First-principles data

formula & symmetry & case & experiment & theory & remark & result \\
\hline
Sr$_{3}$Zn$_{2}$Sn$_{2}$ & Immm, #71 & biaxially strained by -1.5% in the (001) plane & - & SevenNet-0 (machine-learned potential) & - & strain energy 2.147 meV per atom; ⟨σ$_{∥}$⟩ (tension positive) -0.708 GPa \\
MnCo2Pt9 & P4/mmm & - & - & DFT (PBEsol) & - & C$_{13}$ 208.0 GPa; C$_{33}$ 360.9 GPa; C$_{44}$ 132.6 GPa; maximum local spin moment 3.732 μB; ν$_{VRH}$ 0.320; aggregate compressional wave velocity V$_{P}$ 4.616 km/s \\
U$_{3}$Ru$_{2}$NiAl$_{3}$ & P-62m, #189 & - & - & DFT (PBEsol) & without LO-TO splitting & highest Γ-point phonon frequency 376 1/cm \\
Fe$_{7}$SnAl$_{4}$ & P-3m1, #164 & in the unit cell of Fe$_{7}$GaAl$_{4}$ & - & DFT (r2SCAN) & - & density of electronic states g(E) within roughly 0.4 eV on either side of the Fermi level 0.621 states/eV per atom; spin polarization near the Fermi level -47.42 %; maximum local spin moment 2.627 μB \\
C$_{15}$H$_{10}$O$_{2}$ & P-1, #2 & under an applied pressure of 1 GPa & C15H10O2 (P-1) at ambient pressure: volume 9.78 Å³/atom (296 K, diffraction) & PET-OMat-S+D3(BJ) (machine-learned potential) & - & atomic volume 8.6 Å^3/atom \\
Pb$_{2}$SnTi$_{3}$O$_{9}$ & P4/mmm, #123 & under an applied pressure of 4 GPa & - & MACE-MPA-0 (machine-learned potential) & - & atomic volume 12.2 Å^3/atom \\
cesium hexafluoroiridate(IV) & P-3m1, #164 & - & - & DFT (PBEsol) & - & E$_{f}$ -2.21 eV/atom \\
Rb$_{2}$AgTlF$_{6}$ & C2/m, #12 & -1% [100] uniaxial strain & - & DFT (PBEsol) & - & strain energy 0.207 meV per atom; uniaxial stress (+ tensile, − compressive) -0.276 GPa \\
GeSc$_{2}$Te$_{4}$ & I-4m2, #119 & - & - & DFT (PBEsol) & without LO-TO splitting & highest Γ-point phonon frequency 218 1/cm \\
SnMoSe$_{4}$ & C2/m, #12 & - & - & TASK & - & density of electronic states g(E) within roughly 0.2 eV on either side of the Fermi level 0.441 states/eV per atom \\
Mo$_{3}$WO$_{12}$ & Cm, #8 & biaxially strained by +1% in the (001) plane & - & rev-vdW-DF2 & doubtful & harmonic average of the effective mass of holes over crystal directions 1.798 m0 \\
Pd3Ga & Pm-3m & - & - & DFT (PBEsol) & - & atomic volume 14.4 Å^3/atom \\
TaP & I41md & +1% uniaxial strain along [001] & - & DFT (PBEsol) & - & atomic volume 15.5 Å^3/atom \\
Cr$_{2}$Ir & Cmcm, #63 & biaxially strained by -3% in the (001) plane & - & DFT (r2SCAN) & - & atomic volume 12.2 Å^3/atom \\
cubic IrNbBa$_{2}$O$_{6}$ & Fm-3m & - & - & DFT-LDA & - & atomic volume 12.8 Å^3/atom \\
Co3Ni2AgSb6 & R-3 & - & - & PET-OMat-S (machine-learned potential) & - & shear modulus (VRH average) 41.83 GPa; Young's modulus E in the Hill approximation 110.1 GPa; C$_{11}$ 146.6 GPa; C$_{12}$ 81.19 GPa; C$_{13}$ 68.08 GPa; C$_{33}$ 173.6 GPa \\
LiIn$_{2}$S$_{3}$I & Cm, #8 & - & - & PET-OMAD-S (machine-learned potential) & - & E$_{f}$ -0.78 eV/atom \\
Sb$_{2}$STe$_{2}$ & P2/m, #10 & -1% [010] uniaxial strain & - & HSE06+D3 & - & distance from Sb to its farthest first-shell neighbor 3.205 Å; average transverse strain 0.281 % \\
Li$_{7}$In & P-1, #2 & - & - & hybrid DFT (HSE06) & - & Debye characteristic temperature from elastic data 282.5 K \\
Mo2Ag2NiAl3 & P4mm & - & - & HISS & - & net magnetic moment μ 0.38 μB per atom \\
PtAu & R-3m & - & - & DFT-LDA & - & atomic volume 15.7 Å^3/atom \\
Ag2Cu5 & C2/c & - & - & EAM (force field) & - & wavenumber of the lowest-lying optical phonon at the Brillouin zone centre (negative if imaginary) 56.30 1/cm \\
Ru$_{2}$Cu$_{3}$ & R-3m, #166 & - & - & PET-OMat-S (machine-learned potential) & without LO-TO splitting & highest Γ-point phonon frequency 244 1/cm \\
β-acetonitrile (C2H3N) & Cmc21 & - & - & r2SCAN+D3(BJ) & - & electron effective mass 1.20 m0 \\
LiYbTe$_{2}$ & Fd-3m, #227 & - & - & DFT (r2SCAN) & - & electron effective mass 0.36 m0 \\
Hg$_{3}$S$_{2}$Se & R3m, #160 & in the unit cell of Cd$_{3}$S$_{2}$Se & - & PET-OMat-S (machine-learned potential) & - & C$_{44}$ 13.62 GPa; ν$_{VRH}$ 0.371; aggregate compressional wave velocity V$_{P}$ 3.162 km/s; isotropic aggregate V$_{S}$ 1.434 km/s; Debye characteristic temperature from elastic data 159.7 K \\
InSiTe$_{3}$ & - & 2D slab, biaxial strain ε$_{∥}$ = -1.5% & - & DFT-LDA & - & calculated minimum vertical band gap 0.862 eV \\
indium monosulfide & Pnnm, #58 & +0.5% [001] uniaxial strain & unstrained InS (Pnnm): volume 23.29 Å³/atom (diffraction) & hybrid DFT (HSE06) & - & atomic volume 25.6 Å^3/atom \\
Mg4Ge3Se5Te2 & R3m & -3% biaxial strain in the (0001) plane & - & hybrid DFT (HSE06) & - & atomic volume 21.8 Å^3/atom \\
FrCs2Ag3Sb2 & R-3m & - & - & DFT (r2SCAN) & - & Debye characteristic temperature from elastic data 111.6 K \\
Ca$_{2}$CoNi$_{3}$P$_{4}$ & P-4m2, #115 & - & - & DFT (PBEsol) & - & density of electronic states g(E) within roughly 0.2 eV on either side of the Fermi level 0.616 states/eV per atom; spin polarization near the Fermi level -16.44 %; maximum local spin moment 0.792 μB \\
B1 hafnium nitride & - & -1.2% [111] uniaxial strain & unstrained HfN (Fm-3m): volume 11.53 Å³/atom (diffraction) & WC & - & atomic volume 11.4 Å^3/atom \\